Calculations on BaCF (space group C2/m, monoclinic) (+4.5% [100]/[010] shear strain) with HSE06 yield a calculated minimum vertical band gap of 4.718 eV, a strain-induced change in total energy of 2.839 meV atom⁻¹ and a shear stress component of 0.936 GPa.
With evGW@r2SCAN, we obtain for Ge₃AsO₄F₃ (space group P1, triclinic) a calculated minimum vertical band gap of 7.205 eV.
With GLLB-SC, we obtain for 2H β-CuCNS (+3.38% [0001]/[112̄0] shear strain) a calculated minimum vertical band gap of 4.098 eV. As measured, CuCNS (rhombohedral beta-CuCNS, R3m) has a smallest direct gap of 3.84 eV (film, UV-vis absorption).
With HSE06, we obtain for CdGePSb (space group I2₁2₁2₁, orthorhombic) a calculated minimum vertical band gap of 0.512 eV.
Calculations on MgZn3S3Se (space group Cm) with HSE06 yield a calculated minimum vertical band gap of 3.195 eV.
Calculations on ScSb₅Te₉ (space group P3m1, trigonal) with LDA yield a calculated minimum vertical band gap of 0.274 eV.
With HSE06, we obtain for LaAuO₂ (space group Pnnm, orthorhombic) (+1.5% equibiaxial strain in (010), other strain components zero) a calculated minimum vertical band gap of 3.475 eV, a strain-induced change in total energy of 3.924 meV atom⁻¹ and a mean biaxial stress (tension positive) of 2.754 GPa.
Calculations on chlorosilane (space group Cmc2₁, orthorhombic) (at p = 1 GPa) with DD-RSH-CAM yield a calculated minimum vertical band gap of 8.818 eV.
With r2SCAN+D3(BJ), we obtain for C₁₈H₁₂Br₄ (space group P1̄, triclinic) a calculated minimum vertical band gap of 1.466 eV.
Calculations on CdZn₂SSe₂ (space group Imm2, orthorhombic) with HSE06 yield a calculated minimum vertical band gap of 2.255 eV.
Calculations on Ga₄SnSb₂Te (space group Fmm2, orthorhombic) ((001) biaxial strain, ε = +0.8%) with HSE06 yield a calculated minimum vertical band gap of 0.272 eV, a strain-induced change in total energy of 1.251 meV atom⁻¹ and a mean biaxial stress (tension positive) of 0.870 GPa.
With LDA, we obtain for indium monoxide (space group P4₁2₁2, tetragonal) a calculated minimum vertical band gap of 2.618 eV.
Calculations on Cs3K2AgSb2 (space group R-3m) (-2.4% biaxial strain in the (10-10) plane) with GW (G0W0 from r2SCAN) yield a calculated minimum vertical band gap of 2.417 eV.
Calculations on alpha-germanium monosulfide (+1.8% [010]/[001] shear strain) with HSE06 yield a calculated minimum vertical band gap of 1.724 eV and a median of the optical transition energies of 4.923 eV. Measurements on unstrained GeS (Pnma) find a smallest direct gap of 1.6 eV (single crystal, room-temperature absorption).
With PBEsol0, we obtain for AuBiTe (space group C2/c, monoclinic) a calculated minimum vertical band gap of 1.376 eV.
With HSE06+D3, we obtain for Bi3SbSeTe5 (space group R3m) a calculated minimum vertical band gap of 0.767 eV.
Calculations on C₄H₆O₂S₂ (space group P1̄, triclinic) (at p = 1.5 GPa) with rev-vdW-DF2 yield a calculated minimum vertical band gap of 2.459 eV.
With evGW0@r2SCAN, we obtain for CaGeBr6 (space group Fm-3m) a calculated minimum vertical band gap of 2.392 eV.
With DD-r2SCANH, we obtain for C12H9NOS2 (space group P21/c) a calculated minimum vertical band gap of 4.665 eV.
Calculations on Ge₂N₂O (space group Cmc2₁, orthorhombic) with rSCAN yield a calculated minimum vertical band gap of 3.530 eV.
Calculations on Ga₃Al₂P₄Sb (space group Imm2, orthorhombic) (+4.5% equibiaxial strain in (001), other strain components zero) with PBEsol yield a calculated minimum vertical band gap of 0.562 eV.
With HSE06, we obtain for LaYbH₂O₄ (space group Pm, monoclinic) ((100) biaxial strain, ε = -0.8%) (remark: 4f levels left out) a calculated minimum vertical band gap of 5.558 eV, a median of the optical transition energies of 11.86 eV, a strain-induced change in total energy of 1.042 meV atom⁻¹ and a mean biaxial stress (tension positive) of -1.526 GPa.
With GW (G0W0 from r2SCAN), we obtain for InAlO₃ (space group R3c, rhombohedral) a calculated minimum vertical band gap of 4.529 eV.
With r2SCANh, we obtain for In₇GaSe₅S₃ (space group P3m1, trigonal) (at p = 1.5 GPa) a calculated minimum vertical band gap of 1.283 eV.
With PBEsol, we obtain for CdCN2 (space group I-42d) a calculated minimum vertical band gap of 2.863 eV.
With HSE06, we obtain for AuVF₆ (space group R3̄, rhombohedral) a calculated minimum vertical band gap of 1.550 eV.
Calculations on Al₅PAs₂Sb₂ (space group I4̄m2, tetragonal) (in the Ga₅PAs₂Sb₂ lattice) with M11-L yield a calculated minimum vertical band gap of 1.726 eV.
Calculations on Cu₂CaGeTe₄ (space group I4̄2m, tetragonal) with r2SCANh yield a calculated minimum vertical band gap of 1.456 eV.
With SCAN, we obtain for CH₃F (space group P2₁/c, monoclinic) a calculated minimum vertical band gap of 7.676 eV.
Calculations on In₂Al₅P₃As₄ (space group R3m, rhombohedral) (at p = 3 GPa) with HSE06 yield a calculated minimum vertical band gap of 2.027 eV.
With HSE06+D3(BJ), we obtain for C₁₀H₆N₄O₄ (space group Fmmm, orthorhombic) a calculated minimum vertical band gap of 3.156 eV.
With HSE06+D3, we obtain for CdPO₂F (space group P2₁/m, monoclinic) a calculated minimum vertical band gap of 2.926 eV.